Calculated properties

mBJ run on ordered Ba0.5Sr0.5Zr0.5Ti0.5O3 [#47] (remark: doubtful) finished: hole effective mass m_h* harmonically averaged over directions = 1.642 m_e
GGA-PBEsol run on GaBAsN [#8] (remark: doubtful) finished: hole effective mass m_h* harmonically averaged over directions = 0.471 m_e
GGA-PBE run on Rb2CdHgF6 [Fm-3m] (remark: doubtful) finished: hole effective mass m_h* harmonically averaged over directions = 0.949 m_e
GGA-PBE run on ordered Hf0.5Zr0.5GeO4 [#82] (remark: doubtful) finished: hole effective mass m_h* harmonically averaged over directions = 1.473 m_e
PBE+D3(BJ) run on GeSiAs2O [Cc] finished: hole effective mass m_h* harmonically averaged over directions = 0.519 m_e
GLLB-SC run on δ-gallium(II) selenide [#186] finished: hole effective mass m_h* harmonically averaged over directions = 0.324 m_e [lab value: GaSe (P63mc): hole mass = 1.17 m_e (film, 3 layers, in the basal plane, room-temperature ARPES)]
LDA run on Pb3S2Se [#164] (remark: doubtful) finished: hole effective mass m_h* harmonically averaged over directions = 0.118 m_e
PBE+D3(BJ) run on Hf2SnS6 [#12], free-standing 2D crystal, number of layers: 2 finished: hole effective mass m_h* harmonically averaged over directions = 0.438 m_e
GGA-PBE run on Y2AgAuTi4O12 [#6] (remark: doubtful) finished: hole effective mass m_h* harmonically averaged over directions = 5.562 m_e
SCAN run on HfZr2Sn3N8 [#12] finished: hole effective mass m_h* harmonically averaged over directions = 0.433 m_e
GGA-PBE run on K8Ag2Au2BiSb3 [Cm] finished: hole effective mass m_h* harmonically averaged over directions = 1.215 m_e, enthalpy of mixing ΔH_mix from the C2/m end members K4AgAuSb2 and K4AgAuBi2 = 0.638 meV per atom
GGA-PBEsol run on magnesium metasilicate (MgSiO3) [#161] finished: hole effective mass m_h* harmonically averaged over directions = 1.764 m_e, G_Hill = 149.3 GPa, polycrystalline Young's modulus (Hill) = 369.2 GPa, C11 = 475.4 GPa, C12 = 158.9 GPa, C13 = 117.1 GPa [lab value: MgSiO3 (perovskite): shear modulus = 177 GPa (single crystal, aggregate average, Brillouin spectroscopy); MgSiO3 (phase not stated): Young's modulus = 90 GPa (ceramic)]